First-principles data

NaY2ScS4 (space group C2/m, monoclinic), +3% [010] uniaxial strain by PET-MAD-S 1.6 (machine-learned potential) → volume 20.7 Å³ per atom
Bi3AlO6 (space group R3, rhombohedral) by PET-OMAD-S+D3(BJ) (machine-learned potential) → volume 13.6 Å³ per atom
LaYO3 (space group P3m1, trigonal) by r²SCAN → volume 15.0 Å³ per atom
Sr2HfGeO6 (space group Fm-3m, cubic) by GGA-PBEsol → volume 12.2 Å³ per atom
ZnNi2O4 (space group Cmcm, orthorhombic) by DFT-LDA (remark: not the ground state; doubtful) → volume 8.5 Å³ per atom
Ag2In2SeTe3 (space group C2), +2.4% biaxial strain in the (001) plane by PET-MAD-S 1.6+D3(BJ) (machine-learned potential) → volume 32.3 Å³ per atom
ordered Ge0.3Si0.7 (space group R3m, rhombohedral), at p = 6 GPa by Tersoff (force field) → volume 19.6 Å³ per atom
HgCd2S3 (space group P63mc) by MACE-MPA-0 (machine-learned potential) → volume 26.6 Å³ per atom
HfTi2N3 (space group P-3m1, trigonal), -1.5% [0001] uniaxial strain by optB88-vdW → volume 10.2 Å³ per atom
ordered Ge0.125Si0.875 (space group Amm2, orthorhombic), at p = 1.5 GPa by Tersoff (force field) → volume 20.0 Å³ per atom
Tm2Co2Sn (space group Pbam, orthorhombic) by GGA-PBE → volume 19.2 Å³ per atom
B2 PdCu (space group Pm-3m, cubic) by GGA-PBE → volume 13.8 Å³ per atom; vs measured: volume = 13.34 Å³/atom (diffraction)
AlB3N4 (space group Imm2), at 4 GPa by GFN1-xTB (tight binding) → volume 9.7 Å³ per atom
NdCoAl (space group Pnma, orthorhombic) by GGA-PBE → volume 19.2 Å³ per atom
MgCd2SnO4 (space group Amm2, orthorhombic), -2% [010] uniaxial strain by r²SCAN+D3(BJ) → volume 14.7 Å³ per atom
Bi5AsSe3Te3 (space group P3m1), +2% biaxial strain in the (0001) plane by GFN1-xTB (tight binding) → volume 27.8 Å³ per atom
CoNiSi4 (space group R-3m, rhombohedral) by r²SCAN+rVV10 → volume 12.6 Å³ per atom
BAl5N6 (space group R32, rhombohedral) by DFT-LDA → volume 9.3 Å³ per atom
CdZn5O6 (space group Cm, monoclinic) by GGA-PBE → volume 13.0 Å³ per atom
delta-WN (space group P-6m2, hexagonal), +1% (0001) biaxial strain by GGA-PBE → volume 10.5 Å³ per atom; vs measured: unstrained WN (P-6m2): volume = 10.23 Å³/atom (diffraction)
LaLuY2O6 (space group P3m1, trigonal) by MACE-MPA-0 (machine-learned potential) → volume 14.2 Å³ per atom
wurtzite ZnTe (space group P63mc, hexagonal) by r²SCAN+D3(BJ) → volume 27.8 Å³ per atom; vs measured: volume = 27.59 Å³/atom (diffraction)
VGe2Sb (space group R3m, rhombohedral) by MACE-MPA-0 (machine-learned potential) → volume 19.8 Å³ per atom
hexagonal close-packed Zn by CHGNet 0.3.0 (machine-learned potential) → volume 15.4 Å³ per atom; vs measured: volume = 15.21 Å³/atom (diffraction)